- TiAl3O6 (R3): DFT-PBE D_calc 4.013 g/cm³, mean distance to the closest neighbouring atom 1.893 angstrom, a-axis lattice constant 4.913 angstrom, c lattice constant 13.35 angstrom, average Ti-site bond length (6 nearest neighbors) 2.063 angstrom
- MnFe2Pd4Co5 (Pmm2): DFT-PBEsol D_calc 9.985 g/cm³, mean distance to the closest neighbouring atom 2.514 angstrom, a-axis lattice constant 3.706 angstrom, unit-cell edge length b 3.715 angstrom, c lattice constant 10.71 angstrom, average Co-site bond length (12 nearest neighbors) 2.554 angstrom
- YLuAl2O6 (Pmma): DFT-PBE D_calc 6.705 g/cm³, mean distance to the closest neighbouring atom 1.965 angstrom, a-axis lattice constant 7.490 angstrom, unit-cell edge length b 5.225 angstrom, c lattice constant 5.237 angstrom, average Y-site bond length (5 nearest neighbors) 2.300 angstrom
- YSc2B2N5 (Immm): DFT-PBEsol D_calc 4.356 g/cm³, mean distance to the closest neighbouring atom 1.913 angstrom, a-axis lattice constant 2.865 angstrom, unit-cell edge length b 4.641 angstrom, c lattice constant 15.51 angstrom, average B-site bond length (6 nearest neighbors) 2.122 angstrom
- K6MnO4 (P63mc): DFT-PBEsol D_calc 2.881 g/cm³, mean distance to the closest neighbouring atom 2.368 angstrom, a-axis lattice constant 8.488 angstrom, c lattice constant 6.531 angstrom, average K-site bond length (3 nearest neighbors) 2.718 angstrom
- rhombohedral perovskite lanthanum chromium oxide: DFT-PBE (remark: not the ground state) D_calc 6.620 g/cm³, mean distance to the closest neighbouring atom 2.077 angstrom, a-axis lattice constant 5.585 angstrom, c lattice constant 13.31 angstrom, shortest interatomic distance involving Cr 1.996 angstrom [lab value: a = 5.53, c = 13.354 Å (diffraction); LaCrO3 (perovskite, Pnma): density = 6.74 g/cm³]
- ordered Sc0.8In0.2N (I4/m): DFT-PBEsol D_calc 5.303 g/cm³, mean distance to the closest neighbouring atom 2.188 angstrom, a-axis lattice constant 7.129 angstrom, c lattice constant 4.494 angstrom, average In-site bond length (6 nearest neighbors) 2.307 angstrom
- cubic diamond (carbon), +1.2% biaxial strain parallel to (001): DFT-PBEsol D_calc 3.490 g/cm³, mean distance to the closest neighbouring atom 1.548 angstrom, d_min(C–first shell) 1.548 angstrom, d_max from C to its first coordination shell 1.548 angstrom, (001) out-of-plane strain -0.314 % [lab value: unstrained C (diamond, Fd-3m): density = 3515 kg/m³, or 3.515 g/cm³ (CVD diamond)]